When alpha-AgF2 (Pbca) (-3% uniaxial strain along [100], other dimensions held) is calculated with r²SCAN+D3(BJ), the DOS within ~0.4 eV of E_F is 0.544 states/eV per atom, the strain energy is 4.292 meV/atom and the uniaxial stress (tension positive) is -2.750 GPa.
When AlB5N6 (R32, #155) (-1% biaxial strain in the (0001) plane) is calculated with PBE+D3(BJ), the cell volume per atom is 9.3 Å³ per atom.
We ran PBEsol on In2GaAs3 (I-4m2) (remark: doubtful) and found that its polycrystalline shear modulus in the Voigt-Reuss-Hill approximation is 29.30 GPa, its VRH Young's modulus is 75.47 GPa, its C11 is 101.9 GPa, its C12 is 29.21 GPa, its C13 is 45.86 GPa and its C33 is 87.85 GPa.
We ran PET-MAD-S 1.6 (machine-learned potential) on NaCaLaCl6 (P312, #149) and found that its E_form is -2.57 eV/atom.
When LiSn2Si4 (Amm2, #38) is calculated with rev-vdW-DF2 (remark: doubtful), the DOS within ~0.2 eV of E_F is 0.429 states/eV per atom.
When ScHfFe4 (F-43m) (+1.5% biaxial strain in the (110) plane) is calculated with PBEsol, the ρ is 9.045 g/cm^3, the average nearest-neighbour interatomic distance is 2.555 angstrom, the shortest Sc nearest-neighbour distance is 2.828 angstrom, the longest Sc–neighbour distance in the first coordination sphere is 3.004 angstrom and the (110) out-of-plane strain is -1.201 %.
We ran PET-OMat-S (machine-learned potential) on Sc2TiS4Cl2 (I4/mmm, #139) (remark: without LO-TO splitting) and found that its highest optical phonon frequency at Γ is 375 cm^-1.
We ran PBEsol on TiReB (Fmmm, #69) and found that its DOS within ~0.2 eV of E_F is 0.418 states/eV per atom.
When Co3Zn2 (R-3m, #166) (spins alternating (11-20) planes) is calculated with PBE, the ρ is 8.736 g/cm^3 and the average nearest-neighbour interatomic distance is 2.463 angstrom.
When HfZr2O6 (I4/mmm, #139) is calculated with SevenNet-0 (machine-learned potential), the E_form is -3.38 eV/atom.
We ran LDA on Fe3CoPtNi (P3m1, #156) and found that its magnetization M is 1.51 μB per atom.
When MgGe2O5 (Cmcm) (at 5 GPa) is calculated with HSE06, the theoretical direct band gap is 4.617 eV.
We ran PBE+D3(BJ) on CuAlCl2Br2 (Cm, #8) (-2% uniaxial strain along [010]) and found that its cell volume per atom is 23.0 Å³ per atom.
When CaCu5 (P6/mmm, #191) is calculated with PBEsol, the cell volume per atom is 14.6 Å³ per atom.
We ran LDA on CsKF2 (R-3m) (remark: doubtful) and found that its directionally averaged hole effective mass (harmonic mean) is 2.721 m₀.
When Mo3ReS4Se4 (Pm, #6) is calculated with TPSS, the DOS within ~0.4 eV of E_F is 0.241 states/eV per atom.
When TiSiC2 (Cm, #8) (+1.6% biaxial strain in the (001) plane, other dimensions held) is calculated with r2SCAN, the directionally averaged hole effective mass (harmonic mean) is 0.959 m₀.
We ran HSEsol on ScGaN2 (P3m1) and found that its theoretical direct band gap is 3.492 eV.
We ran PBE on aluminum antimonide (F-43m, #216) and found that its cell volume per atom is 30.3 Å³ per atom. Experimentally, it has a volume of 28.86 Å³/atom (diffraction).
We ran rigid-ion Morse (force field) on TiGe2O6 (C222, #21) and found that its cell volume per atom is 17.8 Å³ per atom.
When Ti2Ta2NbCo5 (P4/mmm, #123) (-1.5% biaxial strain in the (110) plane) is calculated with WC, the DOS within ~0.2 eV of E_F is 1.149 states/eV per atom.
We ran SevenNet-l3i5 (machine-learned potential) on CdGePAs (R3m, #160) and found that its E_form is 0.06 eV/atom.
We ran PET-OMat-S (machine-learned potential) on Rb5AgSe3 (P-62m, #189) and found that its lowest optical phonon frequency at Γ (imaginary shown as negative) is 22.35 cm^-1.
We ran rigid-ion Morse (force field) on SnGeSi2O8 (Pm, #6) (+2% biaxial strain in the (010) plane, other dimensions held) and found that its strain energy is 14.01 meV/atom and its mean in-plane stress σ_∥ (positive = tensile) is 11.19 GPa.